{"formula": "KFe2As2", "sg": "I4/mmm", "xc": "r²SCAN+rVV10", "cell volume per atom [Å^3/atom]": 21}
{"formula": "SnSc₄CN₂", "sg": "#156", "xc": "r2SCAN", "cell volume per atom [Å^3/atom]": 15}
{"formula": "RbTlCl2", "sg": "Amm2", "xc": "r2SCAN", "cell volume per atom [Å^3/atom]": 32}
{"formula": "Mg3TeO6", "sg": "R3", "xc": "r2SCAN", "cell volume per atom [Å^3/atom]": 11}
{"formula": "YNiP", "sg": "P63/mmc", "xc": "r2SCAN", "cell volume per atom [Å^3/atom]": 17}
{"formula": "Pt₃La", "sg": "#221", "xc": "r2SCAN", "cell volume per atom [Å^3/atom]": 19, "lab value": "volume = 16.91 Å³/atom (diffraction)"}
{"formula": "Cd3Te3O8Cl2", "sg": "P21212", "xc": "r²SCAN+D4", "cell volume per atom [Å^3/atom]": 16}
{"formula": "SnAlRb", "sg": "#129", "xc": "r2SCAN", "cell volume per atom [Å^3/atom]": 32}
{"formula": "Al₂VO₈P", "sg": "#1", "xc": "PBEsol", "cell volume per atom [Å^3/atom]": 15}
{"formula": "InCsPo₂", "sg": "#15", "xc": "r²SCAN+rVV10", "cell volume per atom [Å^3/atom]": 45}
{"formula": "Ti₂MgB₂O₂", "sg": "#166", "xc": "r²SCAN+rVV10", "cell volume per atom [Å^3/atom]": 9}
{"formula": "ZrNiH", "sg": "Cmcm", "xc": "r2SCAN", "cell volume per atom [Å^3/atom]": 11, "lab value": "volume = 11.76 Å³/atom (diffraction)"}
{"formula": "TaSn₂F₉", "sg": "#164", "xc": "HSE06", "cell volume per atom [Å^3/atom]": 19}
{"formula": "ZrCl₃", "sg": "#193", "xc": "rev-vdW-DF2", "cell volume per atom [Å^3/atom]": 26, "lab value": "ZrCl3 (C2/m): volume = 40.84 Å³/atom (diffraction)"}
{"formula": "Ga₄Zr₅", "sg": "#193", "xc": "r2SCAN", "cell volume per atom [Å^3/atom]": 19}
{"formula": "NbSnS₂", "sg": "#194", "xc": "r²SCAN+rVV10", "cell volume per atom [Å^3/atom]": 21, "lab value": "volume = 20.78 Å³/atom (diffraction)"}
{"formula": "NbHgTe₂", "sg": "#187", "xc": "r²SCAN+rVV10", "cell volume per atom [Å^3/atom]": 29}
{"formula": "K2LiGaF6", "sg": "Fm-3m", "xc": "r2SCAN", "cell volume per atom [Å^3/atom]": 12}
{"formula": "double perovskite AgCs₂AsCl₆", "xc": "HSE06", "cell volume per atom [Å^3/atom]": 29}
{"formula": "Sr2PdO3", "sg": "Immm", "xc": "HSE06", "cell volume per atom [Å^3/atom]": 15, "lab value": "volume = 15.05 Å³/atom (diffraction)"}
{"formula": "Li3MgPb4", "sg": "Im-3m", "xc": "r2SCAN", "cell volume per atom [Å^3/atom]": 23}
{"formula": "Ta₁₂HfO₂₉", "sg": "#119", "xc": "r2SCAN", "cell volume per atom [Å^3/atom]": 13}
{"formula": "Zn₂NiLi₆Si₃", "sg": "#44", "xc": "r2SCAN", "cell volume per atom [Å^3/atom]": 13}
{"formula": "KLiBeF4", "sg": "I-4", "xc": "r²SCAN+rVV10", "cell volume per atom [Å^3/atom]": 15}
{"formula": "PaSmP₂", "sg": "#166", "xc": "r2SCAN", "cell volume per atom [Å^3/atom]": 23}
{"formula": "AlLuSr₃O₆", "sg": "#167", "xc": "r2SCAN", "cell volume per atom [Å^3/atom]": 14}
{"formula": "ZnBeNb", "sg": "#74", "xc": "PBE", "cell volume per atom [Å^3/atom]": 13}
{"formula": "Pb₂Mg₂Ba", "sg": "#129", "xc": "r²SCAN+rVV10", "cell volume per atom [Å^3/atom]": 30, "lab value": "volume = 30.27 Å³/atom (diffraction)"}
{"formula": "Li₂GeMoO₆", "sg": "#146", "xc": "r2SCAN", "cell volume per atom [Å^3/atom]": 9}
{"formula": "InLaCaBr₆", "sg": "#174", "xc": "r2SCAN", "cell volume per atom [Å^3/atom]": 30}
{"formula": "Cu₂Zr₃Yb", "sg": "#123", "xc": "PBE", "cell volume per atom [Å^3/atom]": 20}
{"formula": "BiLaO₂Te", "sg": "#107", "xc": "r²SCAN+rVV10", "cell volume per atom [Å^3/atom]": 21}